DFT results

Task: estimate the r²SCAN result for HfZr2O6 in P2_1/c.
Answer: mean atomic volume 11.5 A^3/atom

Q: What does r²SCAN give for Cs3HS2O8 in C2/m?
A: The electronic dielectric permittivity εel (r2SCAN meta-GGA) is 2.40.

Q: What does PBE give for USn3 in Pm-3m?
A: The mean atomic volume is 25.0 A^3/atom.
Experiment gives it a volume of 24.49 Å³/atom (diffraction).

Q: What does r²SCAN+U give for FeCrO4 (iron(II) chromate) in I4_1md?
A: The maximum spin polarization of the current over all directions is 0.0 %, the maximal altermagnetic spin-splitting energy is 0.00 eV, the average AM spin splitting is 0.000 eV and the altermagnetic (AM) stabilisation energy ΔE = min(E_non-AM) − min(EAM) is -2.1 meV per magnetic atom.

Task: estimate the r²SCAN result for Cs2FeCrS4 in C2.
Answer: volumetric mass density 3.45 g/cm³, signed distance to the hull of all other phases (positive above) -4 meV atom⁻¹ and cohesive energy (E_coh) 3.83 eV atom⁻¹

Q: What does PBE give for o-phosphorus(V) oxide in Fdd2?
A: The magnetic moment is 0.00 Bohr magnetons per atom.

Task: estimate the r²SCAN+rVV10 result for Rb2AgNbS4 in Fddd.
Answer: magnetic moment 0.00 Bohr magnetons per atom

Q: What does PBE give for BaLa2CrS5 in I4/mcm?
A: The volumetric mass density is 4.75 g/cm³, the signed distance to the hull of all other phases (positive above) is 54 meV atom⁻¹, the cohesive energy (E_coh) is 5.11 eV atom⁻¹ and the D(EF) is 0.67 per eV per atom.

Task: estimate the r²SCAN+rVV10 result for BiGaO3 in Pcca.
Answer: bulk modulus B 99 GPa

Task: estimate the r²SCAN+rVV10 result for CsVS2 in P-1.
Answer: magnetic moment 0.00 Bohr magnetons per atom

Q: What does r²SCAN+U give for Ac2ZnNiO5 in Ima2?
A: The maximum local moment m_max is 1.63 μB, the magnetization is 0.00 T and the magnetic energy difference ΔE = E_other − EFM (lowest-energy other order) is -109 meV per magnetic atom.

Q: What does r²SCAN give for RbMn2AsTe in I4mm?
A: The volumetric mass density is 4.73 g/cm³ and the cohesive energy (E_coh) is 3.25 eV atom⁻¹.